First-principles data

Compound & Symmetry & System & Theory & Remark & Result & experiment \\
\hline
ZrTi3O8 & P1 & - & HSE06 & - & computed minimum vertical band gap 4.182 eV & - \\
CuPt-ordered InGaP2 & R3m & -1.2% biaxial strain in the (10-10) plane & GFN1-xTB (tight binding) & - & lowest zone-center optical phonon frequency (negative if imaginary) 50.23 cm-1 & - \\
aluminum orthoniobate (AlNbO4) & Cmmm & (001) in-plane biaxial strain of -1% & PBE & - & cell parameter a 6.368 Å; length of lattice vector b 6.520 Å; c lattice constant 3.011 Å; ρ 4.885 g/cm³; average nearest-neighbor distance 1.946 Å; minimum first-shell distance around Nb 1.964 Å & - \\
zirconium(III) chloride (ZrCl3) & P6_3/mcm & (0001) in-plane biaxial strain of +0.8% & rev-vdW-DF2 & doubtful: the k-points may have missed a band edge, or a crossing of bands & electronic DOS in a window of about ±0.2 eV centered on the Fermi energy 0.260 states/eV per atom & - \\
SnSrTi2O6 & P4/mmm & - & SevenNet-0+D3(BJ) (machine-learned potential) & - & formation energy -2.8 eV/atom & - \\
SnBaO2Cl2 & P4mm & - & MS2 & doubtful: the gap is so narrow that the bands may be crossed or inverted & computed minimum vertical band gap 0.228 eV & - \\
potassium yttrium tin oxide KYSn2O6 & Amm2 & pressure: 7.5 GPa & LDA & - & mean atomic volume 12 Å³ per atom & - \\
hexagonal cadmium monosulfide & - & - & PBEsol & - & mean atomic volume 25 Å³ per atom & volume 25.12 Å³/atom (diffraction) \\
elemental silicon (Si) & I4/mmm & initial structure: I4/mmm & RPBE & - & computed band-gap energy 0.0 eV & Si (diamond, Fd-3m): band gap 1.14 eV \\
Ge2InGaSe5 & P3m1 & - & PBE & doubtful & electronic DOS in a window of about ±0.2 eV centered on the Fermi energy 0.096 states/eV per atom & - \\
Ga3P2Sb & Imm2 & - & r²SCAN0 & - & computed minimum vertical band gap 2.225 eV & Ga3P2Sb (alloy, F-43m): band gap 1.7 eV (film, spectroscopic ellipsometry) \\
CsNiVF6 & Imma & - & PBE+U & - & mean atomic volume 16 Å³ per atom & - \\
K2NaCl3 & P-3m1 & +2.4% biaxial strain in the (0001) plane & r²SCAN+D3(BJ) & - & mean atomic volume 28 Å³ per atom & - \\
AlI3 & - & sheet & r2SCAN & - & computed band-gap energy 2.9 eV & - \\
cadmium zirconate (CdZrO3) & R3c & - & vdW-DF2 & - & Debye temperature from elastic constants 449.1 K & - \\
SrCaZr2O6 & P4/mmm & - & r2SCAN & - & formation energy -3.5 eV/atom & - \\